Computed values

aluminum arsenide
functional: revTPSS
elastic constant C33: 108 GPa
elastic constant C44: 54.0 GPa
elastic constant C66: 54.0 GPa
experiment: C44 = 57.2 GPa (zinc blende, 300 K)

Ti₂AlC MAX phase
functional: revTPSS
vL: 8.71 km/s
transverse sound velocity: 5.47 km/s
Debye temperature: 749 K
experiment: longitudinal speed of sound = 8.525 km/s (polycrystal, ultrasonic speeds of sound), transverse speed of sound = 5400 m/s (211 MAX phase), Debye temperature = 746 K (211 MAX phase, calorimetric)

Cs2AgSbCl6 double perovskite (Fm-3m)
functional: revPBE
lattice parameter a: 11.093 Å
experiment: a = 10.664 Å (single crystal, 213 K, single-crystal X-ray diffraction)

wolframite-type nickel(II) tungstate
functional: PBEsol
high-frequency relative permittivity: 10.2

RhPb (P6/mmm, #191)
functional: r²SCAN
formation energy: -0.15 eV/atom
experiment: formation enthalpy = -33 kJ/mol (high-temperature direct synthesis calorimetry)

disodium octaborate (P2₁/c, #14)
functional: PBE+D3
cell volume per atom: 10.7 Å³/atom
experiment: volume = 10.70 Å³/atom (diffraction)

RbPb₂Br₅ (I4/mcm, #140)
functional: r²SCANh
theoretical min. direct gap: 4.16 eV
experiment: optical gap = 3.36 eV (tetragonal (NH4)Pb2Br5 type, powder, 300 K, diffuse reflectance UV-Vis)

zirconium tungstate (P2₁3, #198)
functional: PBE+D3
remark: D3 may have made this false
formation energy: -2.47 eV/atom

PtHg₂ (P4/mmm, #123)
functional: optB88-vdW
lattice parameter a: 4.811 Å
length of lattice vector c: 2.987 Å
experiment: a = 4.675, c = 2.918 Å (PtHg2 type, tetragonal)

lawrencite (iron(II) chloride)
functional: r²SCAN+D3
remark: D3 may have made this false
cell volume per atom: 21.2 Å³/atom
experiment: volume = 21.91 Å³/atom (diffraction)

face-centered cubic strontium
functional: r²SCAN+rVV10
lattice parameter a: 6.080 Å
experiment: a = 6.08 Å (fcc, 298 K)

Mn₂ZnAs₂ (P3̄m1, #164), at the r2SCAN geometry
functional: LC-ωPBE
theoretical energy band gap: 5.13 eV

scheelite-type PbWO4 (I41/a)
functional: r²SCAN
elastic constant C33: 99.2 GPa
elastic constant C44: 25.6 GPa
elastic constant C66: 40.8 GPa

La₄FeSb₂Se₁₀ (Pbcm, #57)
functional: HSE06+D3
remark: D3 may have made this false
theoretical min. direct gap: 1.73 eV

AuIn₂ (Fm3̄m, #225)
functional: revPBE
cell volume per atom: 25.7 Å³/atom
experiment: volume = 22.91 Å³/atom (diffraction)

cerium monosilicide (Pnma, #62)
functional: BEEF-vdW, with its ensemble's spread
formation energy: -0.67 eV/atom

K₃SmAs₂S₈ (C2/c, #15)
functional: revPBE
cell volume per atom: 32.0 Å³/atom
experiment: volume = 27.49 Å³/atom (220 K, diffraction)

beta-brass (CuZn)
functional: r²SCAN+D4
B0: 142 GPa
experiment: bulk modulus = 116.2 GPa (298 K, adiabatic)

α-manganese(II) sulfate
functional: HSE06
lattice parameter a: 5.279 Å
unit-cell parameter b: 8.133 Å
length of lattice vector c: 6.887 Å
experiment: a = 5.267, b = 8.046, c = 6.848 Å (diffraction, on the paper's own axes)

SiS2-type beryllium chloride
functional: rVV10
formation energy: -1.59 eV/atom
experiment: formation enthalpy = -117.1 kcal/mol (α', direct combustion of elements)

sigma-Ta₂Al (P4₂/mnm, #136)
functional: BEEF-vdW, with its ensemble's spread
formation energy: -0.25 eV/atom
experiment: formation enthalpy = -34.2 kJ/mol (298 K, Knudsen effusion mass spectrometry)

A15 V₃Ge
functional: SCAN
B0: 200 GPa
experiment: bulk modulus = 176.7 GPa (A15, 4 K, adiabatic)

perovskite rubidium cobalt fluoride
functional: PBE+D3
highest vibrational frequency at Γ including longitudinal-transverse optical splitting: 431 cm^-1

Tl2Te (C2/c)
functional: r²SCAN0
formation energy: -0.41 eV/atom
experiment: formation enthalpy = -19.2 kcal/mol (298 K)